Simulation summary

formula, symmetry, functional, result, measured
pyrochlore Lu2Ru2O7, -, DFT-HSE06, calculated minimum vertical gap between the valence and conduction bands 1.77 eV, -
SnTe, #62, DFT-HSE06, calculated minimum vertical gap between the valence and conduction bands 0.95 eV, "SnTe (NaCl type, Fm-3m): band gap 0.18 eV (at L)"
Ba3Ga3N5, C2/c, DFT-HSE06, calculated minimum vertical gap between the valence and conduction bands 2.65 eV; calculated SOC-corrected band gap 2.60 eV, -
Th2S3-type Ti2O3, -, DFT-r2SCAN, calculated minimum vertical gap between the valence and conduction bands 0.36 eV, -
Rb2Sn2S3, #14, DFT-HSE06, calculated minimum vertical gap between the valence and conduction bands 2.70 eV, -
Sr2SbH, P4/nmm, DFT-HSE06, calculated minimum vertical gap between the valence and conduction bands 1.76 eV, -
Ca3WO6, #14, r2SCANh, calculated minimum vertical gap between the valence and conduction bands 4.73 eV; calculated SOC-corrected band gap 4.44 eV; mass density 5.20 g cm⁻³; energy relative to the most stable decomposition products 8 meV atom⁻¹, "band gap 3.6 eV (powder, diffuse reflectance)"
Ba4Nb2O9, #189, DFT-HSE06, calculated minimum vertical gap between the valence and conduction bands 4.92 eV; calculated SOC-corrected band gap 4.91 eV, -